Calculated properties

compound, space group, system, functional, result, measured
RbHTeO3, P1, -, "PBEsol, static, by perturbation theory", powder's static d 8.11 pm/V; largest static d for like polarisations 19.02 pm/V, -
delafossite CuFeO2, R-3m, -, r2SCAN+U, density 5.50 g/cm³; energy above competing phases 8 meV/atom, "density 5.41 g/cm³ (delafossite, natural mineral)"
half-Heusler NbRuSb, F-43m, -, r²SCAN, share of the lattice thermal conductivity in r2SCAN at 300 K that is left in grains of 50 nm 44 %, -
Ra2ZrSe4, I4/mmm, -, r²SCAN, calculated band gap 0.73 eV, -
NaSbTe2, R-3m, "temperature: 600, carriers: holes, doping: 19", r²SCAN, calculated band gap with spin-orbit coupling 0.81 eV, "NaSbTe2 (alloy, Fm-3m): band gap 0.47 eV"
RaPoO3, R3c, -, r²SCAN, magnetic moment 0.00 μB/atom, -
Ac2IrHg, Fm-3m, -, r²SCAN, formation energy -0.49 eV/atom, -
CsNaTe, Pnma, -, r2SCAN+rVV10, density 4.15 g/cm³; energy above competing phases 15 meV/atom; cohesive energy 2.70 eV/atom, -